r2SCAN predicts that KAlF4 (P4/mbm) has a volume of 13.0 Å³ per atom. Measurements on KAlF4 (P4/mbm) find a volume of 13.05 Å³/atom (diffraction).

r²SCAN+U predicts that F6FeZr (#2) has a volume of 15.5 Å³ per atom.

PBE gives BaLaSb3 (#69) a volume of 35.0 Å³ per atom.

HSE06 gives CaF6LuNa (#143) a volume of 12.1 Å³ per atom.

PBE gives BNU (#63) a volume of 11.6 Å³ per atom. In the lab, it shows a volume of 11.75 Å³/atom (diffraction).

r2SCAN gives BBeLiO3 (#9) a volume of 7.9 Å³ per atom. In experiments on BBeLiO3 (P-1), the volume is 8.54 Å³/atom (293 K, diffraction).

r²SCAN+rVV10 gives Ba4HgMgP4 (#8) a volume of 30.2 Å³ per atom.

r²SCAN+rVV10 gives BiMgTl (#63) a volume of 29.0 Å³ per atom.

r²SCAN+U+rVV10 gives ZnFeInO4 (R3m) a volume of 11.8 Å³ per atom.

HSE06+D3 predicts that O6Pd3Rb (#8) has a volume of 15.7 Å³ per atom.

PBE predicts that Ga2IrMg (#136) has a volume of 18.6 Å³ per atom.

r²SCAN+rVV10 gives CoO2 (Pnma) a volume of 8.9 Å³ per atom. When CoO2 (Cm) is measured, the volume is 10.12 Å³/atom (diffraction).

r2SCAN predicts that AgAuLi2O4 (#136) has a volume of 11.6 Å³ per atom.

r2SCAN predicts that MnO3Pb (#186) has a volume of 13.7 Å³ per atom.

r2SCAN predicts that Au2Na9Sb4 (#166) has a volume of 29.2 Å³ per atom.

r²SCAN+rVV10 gives NbO2 (#14) (nonmagnetic calculation) a volume of 10.7 Å³ per atom. In the lab, NbO2 (I41/a) shows a volume of 11.71 Å³/atom (diffraction).